Simulation summary

Within r²SCAN, tetragonal HfTiNi2Cu2In2 (#115) (P-4m2 order with 100% unlike pairs) is found to have a cell volume per atom of 15.0 Å³ per atom. Within LAK, tetragonal HfTaGe (#129) (at 5 GPa) is found to have a near-Fermi-level density of states (DOS, window half-width ≈ 0.2 eV) of 0.314 states/eV per atom. trigonal H8TiN2F6 (#164) (at 1 GPa) was studied in DD-r2SCANH, where its calculated Eg equals 10.28 eV. tetragonal PbSn2Cd2Te5 (#107) (on the lattice of PbSn2Zn2Te5) was studied in HSE, where its calculated Eg equals 0.00 eV. Within BLYP, PdNiGe2 (P21/m) (-2.4% uniaxial strain along [001]) is found to have a near-Fermi-level density of states (DOS, window half-width ≈ 0.2 eV) of 0.325 states/eV per atom. Within DFT-LDA, orthorhombic La2NiS4 (#69) is found to have a near-Fermi-level density of states (DOS, window half-width ≈ 0.4 eV) of 0.298 states/eV per atom and a largest on-site spin moment of 0.306 μ_B. Within SevenNet-0 (machine-learned potential), cubic Zn7Ni (#225) is found to have a lowest optical phonon frequency at Γ (imaginary shown as negative) of 52.91 cm-1. rhombohedral Ca3Ni8Sn (#160) (at 5 GPa) was studied in SOGGA, where its near-Fermi-level density of states (DOS, window half-width ≈ 0.4 eV) equals 0.781 states/eV per atom. Within AK13, orthorhombic Rb2PbS2 (#72) is found to have a calculated Eg of 2.74 eV. Within rigid-ion Morse (force field), monoclinic ordered Ti0.5Zr0.5O2 (#12) (-3% uniaxial strain along [001]) is found to have a cell volume per atom of 13.4 Å³ per atom. Li2GaMnSe4 (P2/m) (spins alternating (100) planes) was studied in DFT-LDA, where its net spin moment equals 0.00 μB/atom. Within TPSS, monoclinic Ag3Cl5 (#12) (+3% uniaxial strain along [010]) is found to have a near-Fermi-level density of states (DOS, window half-width ≈ 0.2 eV) of 0.294 states/eV per atom. Within r²SCAN, MgErCu2 (Fm-3m) (remark: not the ground state) is found to have a net spin moment of 0.75 μB/atom. TlCrIO6 (C2) (spins 120° spiral) was studied in GGA-PBEsol, where its average nearest-neighbour interatomic distance equals 1.975 Å. Within SOGGA, orthorhombic TaRuCoAl (#47) is found to have a ΔHf of -0.45 eV per atom. Within DFT-LDA, tetragonal C4H8I4Sn (#114) (at 6 GPa) is found to have a cell volume per atom of 13.9 Å³ per atom. Measurements on C4H8I4Sn (P-421c) at ambient pressure find a volume of 19.25 Å³/atom (298 K, diffraction). monoclinic Ir3Pt2Ni (#12) was studied in GGA-PBEsol (remark: without LO-TO splitting), where its top zone-centre optical mode equals 233 cm-1. orthorhombic V2MoSn (#40) (-1.5% biaxial strain in the (010) plane) was studied in BEEF-vdW (remark: doubtful: the average over energy may be far from the value at the Fermi level itself, and can even change the other way), where its near-Fermi-level density of states (DOS, window half-width ≈ 0.2 eV) equals 0.656 states/eV per atom. triclinic Rb2GeBr3Cl2I (#1) was studied in PBE0, where its calculated Eg equals 1.71 eV. CaMgGe (P-62m) (+2.4% uniaxial strain along [0001]) was studied in r²SCAN, where its cell volume per atom equals 23.3 Å³ per atom. Within MACE-MPA-0 (machine-learned potential), orthorhombic ordered HgSe0.125Te0.875 (#42) is found to have a ΔHf of -0.19 eV per atom. Within rVV10, monoclinic BiAs7S12 (#6) (on the lattice of BiAs7Se12) is found to have a calculated minimum vertical band gap of 0.638 eV. tetragonal SrY3Mg4 (#123) was studied in r²SCAN, where its ΔHf equals -0.07 eV per atom. orthorhombic Ag2GaBSe4 (#40) was studied in PET-MAD-S 1.6 (machine-learned potential) (remark: doubtful: it relaxed to a cell whose proportions differ from the given one's by over 8%), where its ΔHf equals -0.30 eV per atom. Within PET-OMAD-S (machine-learned potential), Al5N3PAs (R3m) is found to have a ΔHf of -0.74 eV per atom. Within GGA-PBEsol, YTi2N3 (I4/mmm) (+1% biaxial strain in the (001) plane) is found to have a calculated Eg of 0.00 eV. orthorhombic Pb3ZrTi2O9 (#65) (at 6 GPa) was studied in GGA-PBEsol, where its cell volume per atom equals 12.4 Å³ per atom. Within GGA-PBEsol, Cr3Nb4N7 (R-3m) (at 6 GPa) (remark: doubtful: two programs disagree under PBEsol) is found to have a near-Fermi-level density of states (DOS, window half-width ≈ 0.4 eV) of 0.559 states/eV per atom, a spin polarisation of the electronic states near the Fermi level of 22.20 % and a largest on-site spin moment of 2.437 μ_B. Within r²SCAN, tetragonal Y2Cu2S5 (#84) is found to have a ΔHf of -1.33 eV per atom. Within optB88-vdW+SOC, L12 Fe3Ga (#221) (-1% uniaxial strain along [110]) is found to have a near-Fermi-level density of states (DOS, window half-width ≈ 0.2 eV) of 0.574 states/eV per atom, a largest on-site spin moment of 2.321 μ_B and a largest absolute orbital contribution to an atom's magnetic moment of 0.065 μ_B. In the lab, unstrained Fe3Ga (Fm-3m) shows an ordered moment of 2.18 μB (for Fe, 298 K, site D). tetragonal Sr2Pt4SnGeSi2 (#115) was studied in HSE, where its calculated Eg equals 0.00 eV. rhombohedral Mg2ScPd9 (#166) was studied in r²SCAN, where its near-Fermi-level density of states (DOS, window half-width ≈ 0.4 eV) equals 0.612 states/eV per atom.